DFT results

compound & symmetry & case & measured & functional & remark & result \\
\hline
Mg2Ge2As3P & C2, #5 & - & - & GGA-PBEsol & - & volume per atom 23.9 Å^3/atom \\
InGa3N4 & R3m & +2.25% shear strain between [1-100] and [11-20] & - & PBEsol0 & without LO-TO splitting & highest-frequency Γ mode without LO–TO splitting 757 cm⁻¹ \\
magnesium metastannate & Pnma, #62 & - & - & DD-r2SCANH & - & calculated smallest direct gap 5.314 eV \\
W2IrCuAl2 & F222, #22 & - & - & GGA-PBEsol & - & calculated band-gap energy 0.00 eV \\
GaAlInB2N5 & Cm & - & - & r²SCAN & - & shortest center-to-vertex distance in the Al coordination polyhedron 1.859 Å; longest Al–neighbour distance in the first coordination sphere 1.908 Å \\
MgAgF3 & R-3, #148 & - & - & r²SCAN & - & theoretical density 4.711 g/cm³; avg. NN distance rNN 2.055 Å; lattice constant a 5.291 Å; c lattice constant 16.50 Å; average distance from the F site to its 3 nearest neighbors 2.123 Å \\
K2Li2TiTe4 & C222, #21 & - & - & RS-DDH+SOC & - & calculated smallest direct gap 2.258 eV \\
MgCdPd3Si & R3m, #160 & - & - & MACE-MPA-0 (machine-learned potential) & - & VRH shear modulus G 46.24 GPa; Hill Young's modulus EH 122.5 GPa; elastic stiffness coefficient c11 179.8 GPa; elastic stiffness coefficient c12 77.33 GPa; elastic stiffness coefficient c13 78.80 GPa; elastic stiffness coefficient c33 222.0 GPa \\
ordered Sn0.125Ge0.125Si0.75 & P-42m, #111 & - & - & r²SCAN & - & Debye temperature (elastic) 490.2 K \\
Mg2PtZn & Fm-3m, #225 & - & - & r²SCAN & - & E_form -0.54 eV per atom \\
Ca4MgTe5 & Immm & +2% biaxial strain in the (001) plane & - & r²SCAN & - & calculated smallest direct gap 2.306 eV \\
Sc2RuIn & P4/mmm, #123 & under an applied pressure of 6 GPa & - & LDA+SOC & - & D(E) averaged from about 0.2 eV below to about 0.2 eV above EF 0.374 states/eV per atom; average band velocity magnitude at EF 5.269 10⁵ m/s \\
beta-tungsten & - & (001) in-plane biaxial strain of -1.5% & unstrained W (Pm-3n): volume 16.42 Å³/atom (diffraction) & PET-OMat-S (machine-learned potential) & - & volume per atom 16.0 Å^3/atom \\
Ti2Bi & I4/mmm & - & - & HSE & - & min. optical phonon freq. at Γ (imag. as negative) 70.83 cm⁻¹ \\
Sr2YAgSe4 & P2/m, #10 & - & - & r2SCAN+D3(BJ) & - & mh* (harmonic average over directions) 0.536 m_0 \\
Ga7P3As3Sb & R3m, #160 & - & - & GGA-PBEsol & - & volume per atom 22.3 Å^3/atom \\
Sr2SiGeO6 & P21 & - & - & rigid-ion Morse (force field) & - & min. optical phonon freq. at Γ (imag. as negative) 32.03 cm⁻¹ \\
BeZnSnPbP4 & I-4 & on the lattice of BeZnSnPbAs4 & - & r2SCAN+SOC & - & calculated band-gap energy 0.33 eV \\
Ca2NbN3 & C2/c, #15 & - & - & PET-OMat-S+D3(BJ) (machine-learned potential) & without LO-TO splitting & highest-frequency Γ mode without LO–TO splitting 737 cm⁻¹ \\
calcium metatantalate & C2/m, #12 & - & CaTa2O6 (phase not stated): band gap 4.0 eV & DFT-LDA & - & calculated band-gap energy 4.11 eV \\
HfNb3Ga2N2 & P3m1, #156 & - & - & HSE & - & calculated band-gap energy 0.00 eV \\
Bi2Te3-type In2Te3 & R-3m & - & - & DFT-LDA & - & min. optical phonon freq. at Γ (imag. as negative) 36.18 cm⁻¹ \\
SrSn3O4 & P-62c, #190 & - & - & r²SCAN & - & mh* (harmonic average over directions) 0.877 m_0 \\
Ag3AuSe2 & R32, #155 & - & - & HLE16 & - & mh* (harmonic average over directions) 1.242 m_0 \\
Ca3Tl3Se2SCl3 & Cm, #8 & - & - & SCAN+rVV10 & - & E_form -1.77 eV per atom \\
Zn7Al & Fm-3m, #225 & - & - & r2SCAN-L & - & D(E) averaged from about 0.2 eV below to about 0.2 eV above EF 0.277 states/eV per atom \\
RbK2NaBr4 & P2/m & - & - & PET-MAD-S 1.6 (machine-learned potential) & - & VRH shear modulus G 9.10 GPa; Hill Young's modulus EH 22.93 GPa; Poisson's ratio (Voigt–Reuss–Hill average) 0.260; longitudinal wave velocity of the polycrystalline aggregate 3.057 km s⁻¹; shear sound speed (polycrystalline) 1.742 km s⁻¹; Debye temperature (elastic) 176.2 K \\
ZnGa2SiAs4 & I-42m, #121 & - & - & GGA-PBEsol & - & volume per atom 22.0 Å^3/atom \\
La2TaNbSe8 & C2, #5 & - & - & rev-vdW-DF2 & - & volume per atom 26.8 Å^3/atom \\
AuZnGe & F-43m, #216 & - & - & HSE & - & volume per atom 18.9 Å^3/atom \\
Ge6SSeTe4 & P3m1, #156 & - & - & rVV10 & - & mh* (harmonic average over directions) 0.313 m_0; VRH shear modulus G 18.86 GPa; Hill Young's modulus EH 47.96 GPa; elastic stiffness coefficient c11 83.98 GPa; elastic stiffness coefficient c12 24.69 GPa \\
CuPS3 & P42/mnm, #136 & under an applied pressure of 8 GPa & - & GGA-PBEsol & - & volume per atom 16.8 Å^3/atom \\